{"compound": "manganese iron ruthenium arsenide (Mn₃Fe₂RuAs₃)", "space_group": "Amm2", "method": "LDA", "remark": "doubtful: it includes the strain energy of another functional's geometry", "formation energy [eV per atom]": -0.05}
{"compound": "alpha-quartz SiO2", "space_group": "P3221", "method": "rigid-ion Morse (force field)", "volume [Å³ per atom]": 12.7, "experiment": "volume = 12.55 Å³/atom (diffraction)"}
{"compound": "VNb₄Ta₃C₅N₃", "space_group": "Cm", "method": "GGA-PBEsol", "volume [Å³ per atom]": 10.8}
{"compound": "L12 ScAl3", "space_group": "Pm-3m", "system": "(111) surface, 7.1 Å film", "method": "GGA-PBEsol", "mean distance to the nearest neighbour [Å]": 2.832, "distance between the film's outermost nuclei [Å]": 4.915, "shortest distance between two atoms [Å]": 2.819}
{"compound": "ZrGeO4", "space_group": "I41/a", "system": "(001) surface, 13.2 Å film", "method": "PET-OMat-S+D3(BJ) (machine-learned potential)", "surface energy [J/m²]": 1.22}
{"compound": "Hf₃C₂N(001)", "space_group": "Immm", "system": "thickness t = 14.6 Å", "method": "GGA-PBE", "density of states within about 0.2 eV of the Fermi level [states/eV per atom]": 0.352}
{"compound": "Ge₃C", "space_group": "P6₃mc", "system": "neutral germanium vacancy (next to 1 C), 32-atom supercell, Ge-rich conditions", "method": "PBE+D3", "remark": "doubtful: it includes the strain energy of another functional's geometry", "formation energy [eV]": -0.41}
{"compound": "Ru-Co-Al compound RuCoAl₄", "space_group": "R3̄m", "system": "(112̄0)-oriented surface, thickness t = 8.1 Å", "method": "GGA-PBEsol", "work function [eV]": 4.49}